First-principles data

Formula & Space group & System & Theory & Volume per atom [Å³ per atom] & lab value \\
\hline
Pb2HgSnSe4 & P2/m & - & HSE & 27.3 & - \\
molybdenum dinitride & P-6m2, no. 187 & pressurized to 8 GPa & vdW-DF-cx & 9.2 & - \\
AlRuZr & P-62m, no. 189 & - & PET-OMat-S (machine-learned potential) & 17.2 & - \\
Ag2GaSiSr & C2, no. 5 & - & r²SCAN & 21.3 & - \\
tetraarsenic triselenide & R-3m, no. 166 & pressurized to 3 GPa & vdW-DF-cx & 22.0 & - \\
CaS3Sn2 & I4/mmm, no. 139 & - & PET-OMAD-S (machine-learned potential) & 23.4 & - \\
Ca2LaO6Ta & R-3, no. 148 & - & GGA-PBEsol & 14.2 & - \\
Pb2S2SnTe & P-3m1, no. 164 & pressurized to 6 GPa & GGA-PBEsol & 24.9 & - \\
CuGaHg2SSeTe2 & P1, no. 1 & - & HISS+SOC & 26.8 & - \\
ordered KLiSe0.5Te0.5 & P4mm, no. 99 & - & mBEEF & 27.0 & - \\
FeGaNiTa & I-4m2, no. 119 & - & GGA-PBEsol & 12.8 & - \\
Cd3ZnS3Te & Pm & - & LDA & 25.0 & - \\
ordered Mg0.25Zn0.75Se0.25S0.25Te0.5 & Pm, no. 6 & - & r²SCAN & 25.7 & - \\
BiCu3Mg2 & R-3m, no. 166 & - & MACE-MPA-0 (machine-learned potential) & 18.8 & - \\
LiRbTe & F-43m & - & HSE & 39.8 & - \\
Nb3CO2 & Amm2 & - & r²SCAN & 11.9 & - \\
AlAs2BiIn2 & Cm, no. 8 & - & r2SCAN+D3(BJ) & 28.9 & - \\
C3Si2W & P3m1, no. 156 & - & GGA-PBEsol & 11.1 & - \\
BaMg2Se2S & Imm2 & - & PET-OMat-S (machine-learned potential) & 25.8 & - \\
face-centered cubic zirconium & - & - & PET-OMAD-S (machine-learned potential) & 22.2 & Zr (Im-3m): volume = 23.72 Å³/atom (diffraction) \\
NaPSn & R3m, no. 160 & - & MACE-MPA-0 (machine-learned potential) & 25.6 & - \\
Sn2Si2CGe3 & Amm2 & at 2 GPa & r²SCAN & 21.0 & - \\
NbAuPd & Cmme & - & SevenNet-0 (machine-learned potential) & 17.3 & - \\
Mg2BiN & R-3m & - & PET-OMat-S (machine-learned potential) & 18.0 & - \\